Ba5C2F2 [C2/m] by DFT (r2SCAN) => theoretical density 4.89 g/cm³, E_coh 4.03 eV atom⁻¹, electronic DOS g(E_F) 0.28 per eV per atom
ScF3 [P3121] by DFT (r2SCAN) => theoretical density 3.33 g/cm³, decomposition energy ΔE_d (compound minus competing phases) 132 meV/atom, E_coh 5.79 eV atom⁻¹ [experiment: ScF3 (Pm-3m): cohesive energy 5.86 eV per atom (heats of formation); ScF3 (rhombohedral): density 2.5 g/cm³]
Fe6MoTi2(0001) surface [P3m1] by DFT (r2SCAN) => E_surf 2.59 J/m²
ZnAgBaO3 [Cmcm] by DFT (r2SCAN) => atomic volume 14.9 Å3/atom
HfLa2O4 [Cmce] by DFT (r2SCAN) => calculated E_g 0.95 eV
Ga3LuO6 [C2/c] by DFT (r2SCAN) => atomic volume 11.5 Å3/atom
FeRhO6S [P-1] by r²SCAN+U+rVV10 => atomic volume 10.9 Å3/atom
Mn5Fe3C4 [Amm2] by DFT (r2SCAN) => largest local moment 2.41 μ_B, saturation magnetization 0.00 T, magnitude of the spin polarisation P at the Fermi energy 0.00 %
Ti2AlN [P63/mmc] by DFT (r2SCAN) => incompressibility 168 GPa [experiment: bulk modulus 169 GPa (powder, synchrotron X-ray diffraction in a diamond anvil cell to about 50 GPa)]
rocksalt MgS by derived from r²SCAN and from the RPA on formation and cohesion (on r²SCAN's orbitals) => RPA formation energy minus that of the density functional -0.08 eV atom⁻¹
Co6B [Pmmn] by DFT (r2SCAN) (remark: the magnetic order is undecided) => net magnetization 1.45 μB per atom
ZnPd2FeP [P4/nmm] by DFT (r2SCAN) => incompressibility 137 GPa
Co6SrO11 [P63/mmc] by r²SCAN+U => heat of formation -1.37 eV atom⁻¹
NaCaCd2GeBi [P21/m] by DFT (r2SCAN) => heat of formation -0.43 eV atom⁻¹
GaBAs2 [I-42d] by DFT (r2SCAN) => incompressibility 100 GPa
ZrB8 [Cm] by DFT (r2SCAN) => theoretical density 3.96 g/cm³, electronic DOS g(E_F) 0.11 per eV per atom
Nb7Ba9O24 [R-3] by a learned potential, on a structure that the potential relaxed and DFT didn't => V_MLIP (MLIP-relaxed geometry, not DFT-relaxed) 14.37 Å3/atom, ΔE_f with both energy and relaxation from an ML potential instead of DFT -3.093 eV atom⁻¹, ΔE_MLIP vs. competing phases (MLIP-relaxed, not DFT-relaxed) 76 meV/atom
BaS2 [Pna21] by HSEsol => heat of formation -1.61 eV atom⁻¹
SbAsS3 [P-1] by DFT (r2SCAN) (remark: the crystal is unstable) => exothermicity of the O2 uptake reaction 3.87 eV per molecule
VRhGa2 [P-3m1] by DFT (r2SCAN) => theoretical density 8.27 g/cm³, decomposition energy ΔE_d (compound minus competing phases) 158 meV/atom, E_coh 4.31 eV atom⁻¹, electronic DOS g(E_F) 0.49 per eV per atom
CoNi2S6 [Pnnm] by DFT (r2SCAN) => theoretical density 4.47 g/cm³, decomposition energy ΔE_d (compound minus competing phases) 26 meV/atom, E_coh 3.94 eV atom⁻¹
In2TiC [Cmcm] by DFT (r2SCAN) => net magnetization 0.00 μB per atom
PdCuAgO2 [P2] by DFT (r2SCAN) => heat of formation -0.54 eV atom⁻¹
Li8Ti5Mn3Co8Ge8 [I-43m] by DFT (r2SCAN) => largest local moment 3.58 μ_B, saturation magnetization 0.27 T, magnitude of the spin polarisation P at the Fermi energy 100 %, energy change from FM to the most stable non-FM ordering 79 meV per magnetic atom